DFT results

Task: estimate the HSE06 hybrid DFT result for Li2Ta2SeS3 (P3m1) (+1.5% uniaxial strain along [1-100]).
Answer: theoretical smallest valence-to-conduction band gap at the same k-point 1.648 eV

Task: estimate the HSE06 hybrid DFT result for B5PAsSb3 (R3m) (+1.5% biaxial strain in the (10-10) plane).
Answer: theoretical smallest valence-to-conduction band gap at the same k-point 1.649 eV, energy relative to the unstrained structure 6.683 meV per atom and mean in-plane normal stress in the tension-positive convention 4.420 GPa

Task: estimate the GW (G₀W₀@LDA) result for 2H-AgInO2 (P6_3/mmc).
Answer: theoretical smallest valence-to-conduction band gap at the same k-point 2.323 eV
Experiment gives AgInO2 (3-layer polytype, R-3m) a smallest direct gap of 3.0 eV (powder, diffuse reflectance).

Task: estimate the mBJ result for ZnAl2SnN4 (I-4).
Answer: theoretical smallest valence-to-conduction band gap at the same k-point 2.715 eV

Q: What does HSE06 hybrid DFT give for CsRb2At3 (P-3m1) (+1% biaxial strain in the (0001) plane)?
A: The theoretical smallest valence-to-conduction band gap at the same k-point is 3.894 eV.

Q: What does HSE06 hybrid DFT give for ordered Ge0.5Si0.5O2 (I4_1md) (-2% uniaxial strain along [110])?
A: The theoretical smallest valence-to-conduction band gap at the same k-point is 5.389 eV.

Task: estimate the HSE06 hybrid DFT result for Zn3Al2S5Se (R3) (-1% biaxial strain in the (0001) plane).
Answer: theoretical smallest valence-to-conduction band gap at the same k-point 3.560 eV

Task: estimate the M06-SX result for ordered AlSe0.25S0.75 (Cm) (on the lattice of Ga4SeS3).
Answer: theoretical smallest valence-to-conduction band gap at the same k-point 2.008 eV

Task: estimate the HSE06 hybrid DFT result for InTaO4 (Cmmm) (+1% uniaxial strain along [100]).
Answer: theoretical smallest valence-to-conduction band gap at the same k-point 4.015 eV

Task: estimate the vdW-DF result for MgZrIrIn (F-43m).
Answer: theoretical smallest valence-to-conduction band gap at the same k-point 1.168 eV

Q: What does PBE0-1/3 give for Ba2ZrGeO6 (Fm-3m)?
A: The theoretical smallest valence-to-conduction band gap at the same k-point is 7.220 eV.

Q: What does HSE06 hybrid DFT give for Sr2IrH5 (I4mm) (+2.4% uniaxial strain along [001])?
A: The theoretical smallest valence-to-conduction band gap at the same k-point is 1.296 eV, the energy relative to the unstrained structure is 2.140 meV per atom and the uniaxial normal stress (compression negative) is 2.058 GPa.